When HfMoZr2Si4 (Pmmm) is calculated with r2SCAN meta-GGA, the density of states N(E) averaged over approximately EF ± 0.2 eV is 0.464 states/eV per atom.
When Al6GaP4As3 (R3m) (-0.8% (0001) biaxial strain) is calculated with HSE06 hybrid DFT, the εzz (z normal to the (0001) plane) is 0.412 %.
When HfTiSiGe (P2_1/m) is calculated with DFT (PBEsol), the density of states N(E) averaged over approximately EF ± 0.2 eV is 0.376 states/eV per atom.
When A15 Nb3In is calculated with MS0, the cell volume per atom is 18 Å^3/atom. Experiment gives it a volume of 18.64 Å³/atom (diffraction).
When hexagonal Gd2O3 (P-3m1) is calculated with r2SCAN meta-GGA, the magnetic moment is 2.8 Bohr magnetons per atom.
We ran MS-B86bl on ScSnIO6 (P312) and found that its calculated lowest direct bandgap is 1.320 eV.
We ran HSE12 on C4H6N2Se3 (P21/c) and found that its calculated lowest direct bandgap is 3.566 eV and its harmonic mean of the directional hole effective masses is 4.487 m0.
We ran r2SCAN meta-GGA on Hf2CrIr2CuGa2 (P-4m2) and found that its magnetic moment is 0.4 Bohr magnetons per atom.
When CoPt2Pd (P4/mmm) is calculated with PBEsol+SOC, the magnetic moment is 0.7 Bohr magnetons per atom.
When Ti3Ru4Ni2Al3 (P-3m1) is calculated with r2SCAN meta-GGA (remark: doubtful: it includes the strain energy of another functional's geometry), the formation energy per atom is -0.8 eV atom⁻¹.
When Ca3LaRh4Sn8 (Cm) (at 1 GPa) is calculated with PET-MAD-S 1.6 (machine-learned potential), the cell volume per atom is 22 Å^3/atom.
When AgAu3In4O8 (R-3m) is calculated with DFT (PBEsol), the cell volume per atom is 15 Å^3/atom.
We ran RPA@r2SCAN on Y2ScGaN4 (I-4m2) and found that its formation energy per atom is -1.4 eV atom⁻¹.
When fergusonite LuNbO4 (C2/c) (+2% uniaxial strain along [010], other dimensions held) is calculated with r2SCAN meta-GGA, the harmonic mean of the directional hole effective masses is 1.807 m0, the energy difference ΔE with respect to the unstrained lattice is 3.480 meV atom⁻¹ and the uniaxial stress (tension positive) is 4.568 GPa.
When Sc6AlN7 (I4/mmm) is calculated with N12 (remark: doubtful: it includes the strain energy of another functional's geometry), the formation energy per atom is -1.6 eV atom⁻¹.
We ran GFN1-xTB (tight binding) on HfTi3V8N4 (I4mm) and found that its cell volume per atom is 11 Å^3/atom.